Calculated properties

DFT (PBEsol) run on MnFe4PdPt2 (Pmmm) finished: density of electronic states g(E) within roughly 0.2 eV on either side of the Fermi level = 0.881 states/eV per atom, spin polarisation near the Fermi level = -48.65 %, maximum local spin moment = 3.364 μ_B
PET-OMat-S (machine-learned potential) run on Pt2Ni2AgRu3 intermetallic (#1) finished: isotropic shear modulus μ (Hill approximation) = 92.20 GPa, E_VRH = 242.1 GPa, maximum phonon frequency at Γ (simulation cell) = 253.4 1/cm, energy relative to the ordered I4mm structure = -29.61 meV/atom, polycrystalline Poisson's ratio ν (Hill average) = 0.313, vL (polycrystal) = 4.980 km s⁻¹
DFT (r2SCAN) run on CrFe5Ni (R3m) (remark: doubtful) finished: density of electronic states g(E) within roughly 0.2 eV on either side of the Fermi level = 0.962 states/eV per atom, spin polarisation near the Fermi level = -43.88 %, maximum local spin moment = 2.986 μ_B
PET-OMAD-S (machine-learned potential) run on scandium gallium silicide (Sc6GaSi) (#187) finished: elastic tensor component C44 = 51.79 GPa, polycrystalline Poisson's ratio ν (Hill average) = 0.245, vL (polycrystal) = 5.642 km s⁻¹, vt (polycrystal) = 3.280 km s⁻¹, elastic Debye temperature θD = 401.5 K
DFT (r2SCAN) run on CrO8RbSe2 (#147), at the lattice parameters of RbCrS2O8 (remark: doubtful) finished: direction-averaged hole mass mh (harmonic mean) = 8.490 m₀
MACE-MPA-0 (machine-learned potential) run on Ta3PdAu2 intermetallic (#123) finished: mean atomic volume = 17 Å3/atom
WC run on CdSe2Sn2Te (#139) (remark: doubtful: it includes the strain energy of another functional's geometry) finished: E_f = -0.4 eV atom⁻¹
DFT (r2SCAN) run on post-perovskite MgGeO3 (Cmcm), -2% biaxial strain in the (100) plane finished: calculated band gap = 3.8 eV; vs measured: unstrained MgGeO3 (Pbca): optical gap 5.68 eV (polycrystal, 295 K, diffuse reflectance)
OFR2 run on 4H-Ag (P63/mmc), +2% uniaxial strain along [11-20] finished: density of electronic states g(E) within roughly 0.2 eV on either side of the Fermi level = 0.271 states/eV per atom, average vF = 13.77 10⁵ m/s, ΔE vs. the undeformed cell = 0.876 meV/atom, σ (uniaxial, tension positive) = 1.261 GPa
WC run on rhenium iron cobalt germanide (ReFeCoGe) (#216) finished: net magnetization = 0.9 μB per atom
DFT (PBEsol) run on C2Hf3Mo2N3 (#160), at 2.5 gigapascals finished: mean atomic volume = 11 Å3/atom
RPA@r²SCAN run on palladium titanium nickel germanide (PdTiNi2Ge2) (#187) finished: E_f = -0.2 eV atom⁻¹
DFT (PBEsol) run on silver indium selenide (AgInSe2) (#74) finished: calculated band gap = 0.0 eV; vs measured: AgInSe2 (chalcopyrite, I-42d): band gap 1.24 eV (direct)
HISS run on Mn4FePtNi4 (P4mm), +1.6% biaxial strain in the (001) plane finished: density of electronic states g(E) within roughly 0.2 eV on either side of the Fermi level = 0.192 states/eV per atom, spin polarisation near the Fermi level = 22.92 %, maximum local spin moment = 4.197 μ_B, ΔE vs. the undeformed cell = 2.341 meV/atom, mean in-plane stress (negative in compression) = 1.686 GPa
DFT (r2SCAN) run on Ru4CoIr7 intermetallic (#5), -2.4% axial strain in the [010] direction finished: mean atomic volume = 13 Å3/atom
DFT (PBEsol) run on strontium copper oxide (SrCu7O12) (#204) finished: density = 6.290 g/cm3, ⟨dNN⟩ = 1.911 Å, a-axis length = 7.259 Å, avg. 1NN shell distance (Cu site) = 1.918 Å